At the PBEsol level, La6P2Se3S (C2, No. 5) (remark: without LO-TO splitting) shows a highest phonon wavenumber at q = 0 (without LO–TO splitting) of 268 cm-1.

According to PBEsol, Ba2Zn4Bi3P (C222, No. 21) (+3% biaxial strain in the (001) plane) (remark: without LO-TO splitting) has a highest phonon wavenumber at q = 0 (without LO–TO splitting) of 188 cm-1.

Measurements on unstrained Sb2Se3 (orthorhombic Pbnm, Pnma) find a highest zone-centre phonon of 213.3 cm⁻¹ (single crystal, Raman spectroscopy). According to SevenNet-0+D3(BJ) (machine-learned potential), orthorhombic Sb2Se3 (Pnma) (-2% biaxial strain in the (010) plane) (remark: without LO-TO splitting) has a highest phonon wavenumber at q = 0 (without LO–TO splitting) of 194 cm-1.

According to PET-OMat-S (machine-learned potential), SrIr2B2N (I4/mmm, No. 139) (at 5 GPa) (remark: without LO-TO splitting) has a highest phonon wavenumber at q = 0 (without LO–TO splitting) of 1183 cm-1.

According to PET-OMAD-S (machine-learned potential), nickel germanide (NiGe) (P2_13, No. 198) (remark: without LO-TO splitting) has a highest phonon wavenumber at q = 0 (without LO–TO splitting) of 249 cm-1.

At the r2SCAN level, Ag3CuCl4 (I-42m) (+1.2% biaxial strain in the (100) plane) (remark: without LO-TO splitting) shows a highest phonon wavenumber at q = 0 (without LO–TO splitting) of 233 cm-1.

According to PBEsol, TaWCN (Pmn2_1, No. 31) (remark: without LO-TO splitting) has a highest phonon wavenumber at q = 0 (without LO–TO splitting) of 747 cm-1.

At the PET-OMat-S (machine-learned potential) level, CaRh2GaSi (I4mm, No. 107) (at 10 GPa) (remark: without LO-TO splitting) shows a highest phonon wavenumber at q = 0 (without LO–TO splitting) of 397 cm-1.